Compound  Space group  Case  experimental value  Method  Remark  Result
BaMn2Sb2  I4/mmm  +2.4% uniaxial strain along [110]  -  LDA  not the ground state  magnetic moment 1.4 μB per atom
FeAlNP  P3m1  -  -  PW91  not the ground state  density of states within about 0.2 eV of the Fermi level 0.731 states/eV per atom; mean Fermi velocity 2.664 10⁵ m/s; spin polarisation near the Fermi level -31.31 %; largest spin moment on one atom 3.083 μB
YScAl2O6  P-3m1  on the lattice of YLuAl2O6  -  revTPSS  -  hole mass (harmonic mean over directions) 1.159 m_e
zinc blende germanium carbide  -  -  -  PBE+D3(BJ)  -  mean electronic relative permittivity 7.912; long-wavelength refractive index (mean over directions) 2.813; birefringence (extraordinary less ordinary index) 0.000
potassium telluride  Fm-3m  -  -  GW (G₀W₀@LDA)  -  calculated smallest direct gap 3.523 eV
InAlO3  R3m  +1.6% uniaxial strain along [0001], other dimensions held  -  SevenNet-l3i5+D3(BJ) (machine-learned potential)  -  lowest optical phonon at the zone centre (negative if imaginary) 171.1 cm⁻¹
GdWVO6  P-31c  -  -  PBE+U  -  lattice constant a 5.239 Å; lattice constant c 9.960 Å
IrCuAl  F-43m  -  -  PBEsol  without LO-TO splitting  highest zone-center phonon 281 cm⁻¹
CaZn3O4  Amm2  -  -  PW91  doubtful: it includes the strain energy of another functional's geometry  energy relative to the I-42m order 40.13 meV/atom
Zr5HfN6  Pmmm  -  -  PET-OMat-S (machine-learned potential)  -  volume 12 Å³ per atom
beta′-AgZn  Pm-3m  +1% biaxial strain in the (001) plane  unstrained AgZn (Pm-3m): volume = 15.72 Å³/atom (diffraction)  PET-OMAD-S (machine-learned potential)  -  volume 15 Å³ per atom
Sn9Si3O16  C222  -  -  r2SCAN  -  calculated band gap 1.5 eV